Simulation summary

According to GGA-PBEsol, the (11-20) surface of Y3Si2I (P-3m1) (8.3 Å film) has a surface energy of 1.2 J/m2.

At the r2SCAN+rVV10 level, a sheet of WMoTe4 (Cm) (1 layer) shows an energy of formation of -0.1 eV/atom.

At the HSE06@PBE level, BaSr3Sn4O8 (P1) shows a theoretical band gap of 2.5 eV.

According to RPBE, L10 PdNi (P4/mmm) has a longitudinal speed of sound in a polycrystal of 4.926 km/s, a transverse speed of sound in a polycrystal of 2.532 km/s and an elastic Debye temperature of 353.3 K.

According to PET-OMat-S (machine-learned potential), a neutral Sn interstitial (Sn(i)) in trigonal GeSiCSn (P3m1) (36-atom host supercell, chemical potentials taken from the elemental phases) has a defect formation energy of 4.4 eV.

According to LDA, HfZrSiGeO8 (P2) (remark: doubtful: it includes the strain energy of another functional's geometry) has an energy of formation of -3.1 eV/atom.

At the PBEsol+SOC level, a (001)-oriented film of Ru-Pt compound RuPt4 (~14 Å thick ({110} of the parent cubic lattice), outermost Pt replaced by Au) shows a density of states within about 0.2 eV of the Fermi level of 1.215 states/eV per atom.

According to PET-OMat-S (machine-learned potential), a (100) slab of tetragonal indium aluminum antimonide (InAl2Sb3) (I-4m2) (6.7 Å thin film) has a surface energy of 0.5 J/m2.

According to GGA-PBEsol, trigonal Al2BAs3 (P3m1) has a volume of 20 Å³/atom.

According to HSE06@PBE, the alpha-quartz silicon dioxide (0001) surface (9.2 Å thin film) has a theoretical smallest direct gap of 5.541 eV. As measured, bulk SiO2 (P42/mnm) has an optical gap of 8.75 eV (single crystal, 290 K, optical absorption threshold).

At the GGA-PBE level, monoclinic Al4Ga2PAs2Sb3 (Pm) shows a mean distance from Ga to its 4 nearest neighbours of 2.570 Å and a mean distance from Al to its 4 nearest neighbours of 2.580 Å.

According to r²SCAN, the orthorhombic Ti-W compound TiW (100) surface (Cmmm) (9.4 Å thin film) has a work function of 3.8 eV.

According to MACE-MPA-0 (machine-learned potential), the (111) surface of delta-TiH2 (Fm-3m) (10.2 Å film) has a surface energy of 1.4 J/m2.

According to PBE+D3(BJ), a sheet of MoReS4 (Pm) (1 layer) has a cleavage energy of 0.6 J/m2.

At the PW91 level, tetragonal LaYO2H2 (P4/nmm) (remark: doubtful: it includes the strain energy of another functional's geometry) shows an energy of mixing from LaOH and YOH in the P4/nmm structure of 19.94 meV/atom.

According to GGA-PBEsol, a (001) slab of monoclinic platinum nickel telluride (Pt2NiTe3) (C2/m) (7.6 Å thin film) has a surface energy of 0.7 J/m2.